Calculated properties

| crystal | space group | system | method | remark | result | lab value |
|---|---|---|---|---|---|---|
| MgSc3In | Cmcm | (010) surface, 10.3 Å film | BEEF-vdW | - | density of states within about 0.2 eV of the Fermi energy 1.618 states/eV per atom | - |
| layered hexagonal MgMoN2 | - | Pd_Mg, sublattice concentration 1/8 | DFT-HSE06 | doubtful: it includes the strain energy of another functional's geometry | substitution energy 5.6 eV | - |
| Sc2Co2Si | P-1, triclinic | neutral V_Co, 30-atom simulation cell | DFT-HSE06 | - | density of states within about 0.4 eV of the Fermi energy 0.560 states/eV per atom | - |
| NbPt7 | C2/m, monoclinic | neutral H_i, 32-atom simulation cell | DFT-PBEsol | - | density of states within about 0.4 eV of the Fermi energy 0.774 states/eV per atom | - |
| Fe4B3 | C2/c, monoclinic | - | DFT-r2SCAN | doubtful: it includes the strain energy of another functional's geometry | ΔH_f -0.2 eV atom⁻¹ | - |
| Ta5Sn | - | (010) surface slab, thickness ≈ 14 Å, indexed as {110} in the underlying cubic cell | optB88-vdW | - | theoretical band gap E_g 0.0 eV | - |
| VCrPd14 | P4/mmm | neutral Pd vacancy (site 5 of 5), 32-atom cell | DFT-r2SCAN | - | density of states within about 0.4 eV of the Fermi energy 1.152 states/eV per atom; spin polarization P close to the Fermi level 30.71 %; largest atomic spin magnetic moment 3.390 μ_B | - |
| La3Mn2Sb3O14 | R-3m, rhombohedral | Fe_Mn (8-fold site), sublattice concentration 1/4 | DFT-r2SCAN | - | net spin magnetic moment per cell 19 μ_B; largest atomic spin magnetic moment 4.393 μ_B | - |
| Pd5Zn4Al | P4/mmm, tetragonal | (110) facet, film thickness 6.6 Å | PET-OMat-S (machine-learned potential) | - | surface energy per unit area 1.0 J/m^2 | - |
| Pt2PdZn4 | I4/mmm, tetragonal | - | DFT-PBEsol | - | density of states within about 0.4 eV of the Fermi energy 0.284 states/eV per atom | - |
| MgIr2Sn2 | P-3m1, trigonal | (0001) facet, film thickness 10.8 Å | DFT-r2SCAN | - | average nearest-neighbor distance ⟨d_NN⟩ 2.695 Å; film thickness (nucleus to nucleus) 9.019 Å; shortest nearest-neighbor distance 2.666 Å | - |
| SrPd2Ge2 | I4/mmm, tetragonal | (100) facet, film thickness 8.7 Å | DFT-PBEsol | - | surface energy per unit area 1.0 J/m^2 | - |
| MgYPd | Pnma, orthorhombic | - | DFT-r2SCAN | - | density of states within about 0.4 eV of the Fermi energy 0.585 states/eV per atom | - |
| ThOPo | P4/nmm, tetragonal | freestanding sheet, thickness of 2 layers | r2SCAN+D3(BJ) | - | E_vac − E_VBM 5.2 eV | - |
| Hf3RhCu2 | P4/mmm | (101) surface, 9.2 Å film | mBEEF | - | work function φ 3.9 eV | - |
| Cd5STe4 | Cm, monoclinic | (010) facet, film thickness 9.0 Å | DFT-r2SCAN | - | electron affinity χ 3.8 eV | - |
| YInO3 | P63cm | - | DFT-r2SCAN | - | ΔH_f -2.9 eV atom⁻¹ | - |
| WGeAs | C2/m, monoclinic | - | DFT-r2SCAN | - | ΔH_f 0.0 eV atom⁻¹ | - |
| RhClI2 | C2/m, monoclinic | - | DFT (LDA) | doubtful | hole effective mass m_h* harmonically averaged over directions 2.338 m_e | - |
| FeSi-type CoSi | - | Nb_Co, sublattice concentration 1/16 | DFT-HSE06 | doubtful: it includes the strain energy of another functional's geometry | substitution energy 2.4 eV | - |
| Pb3TeO4I2 | C2, monoclinic | neutral I_Pb (site 2 of 3), 30-atom simulation cell | RS-DDH | - | theoretical largest eigenvalue gap in the neighborhood of the Fermi level 1.347 eV; theoretical HOMO-LUMO energy gap ΔE_HL 0.829 eV; net spin magnetic moment per cell 1 μ_B; largest atomic spin magnetic moment 0.293 μ_B | - |
| TaMoSi | Pnma, orthorhombic | - | SevenNet-l3i5 (machine-learned potential) | - | softest optical mode frequency at q = 0 (negative if unstable) 83.58 cm^-1 | - |
| In5As3Sb2 | C2/m, monoclinic | (100) facet, film thickness 9.3 Å | DFT-HSE06 | doubtful: it includes the strain energy of another functional's geometry | surface energy per unit area 0.4 J/m^2 | - |
| PdPt3Si8 | C2/m, monoclinic | - | GAM | doubtful: the k-mesh, or the interpolation on it, may be too coarse | density of states within about 0.4 eV of the Fermi energy 0.311 states/eV per atom | - |
| TiPdTe4 | P-3m1, trigonal | neutral Ti_Pd, 24-atom supercell, elemental reference states | PET-OMat-S (machine-learned potential) | doubtful: it includes the strain energy of another functional's geometry | E_form -0.7 eV | - |
| CoNi2Ir | P4/mmm, tetragonal | - | DFT-r2SCAN | doubtful: the cell and its end members may not have kept one structure | mixing enthalpy with respect to Pm-3m CoIr3 and Pm-3m CoNi3 -62.50 meV atom⁻¹ | - |
| Y4P3Se | I4/mmm | neutral P vacancy (site 1 of 2), 32-atom cell | DFT (LDA) | - | density of states within about 0.4 eV of the Fermi energy 0.270 states/eV per atom | - |
| CaAu3Al7 | R-3c, rhombohedral | neutral V_Al (9-fold site), 44-atom simulation cell | DFT-r2SCAN | - | mean radial displacement of the defect's first coordination shell (positive outward) -0.017 Å; displacement d_max of the most displaced host atom 0.079 Å | - |
| rock-salt InSe | Fm-3m, cubic | (001) facet, film thickness 11.6 Å | TASK | doubtful | work function φ 4.0 eV | InSe (R3m): work function = 4.5 eV ((001) face, XPS secondary-electron cutoff) |
| Na2TlPO4 | I-42m, tetragonal | - | SevenNet-l3i5 (machine-learned potential) | - | elastic modulus C44 16.31 GPa; Voigt-Reuss-Hill Poisson ratio ν_VRH 0.344; polycrystalline longitudinal sound velocity 3.858 km s⁻¹; transverse elastic wave velocity in the polycrystal 1.880 km s⁻¹; elastic Debye temperature θ_D 253.3 K | - |
| V2Ru3Ir3 | P-6m2, hexagonal | neutral vanadium-on-Ru antisite defect, 24-atom simulation cell | rSCAN | - | density of states within about 0.4 eV of the Fermi energy 0.814 states/eV per atom | - |
| MgPbSSe | P-6m2 | neutral Se-on-Pb antisite, 32-atom cell, from the pure elements | DFT (LDA) | doubtful: it includes the strain energy of another functional's geometry | E_form 2.0 eV | - |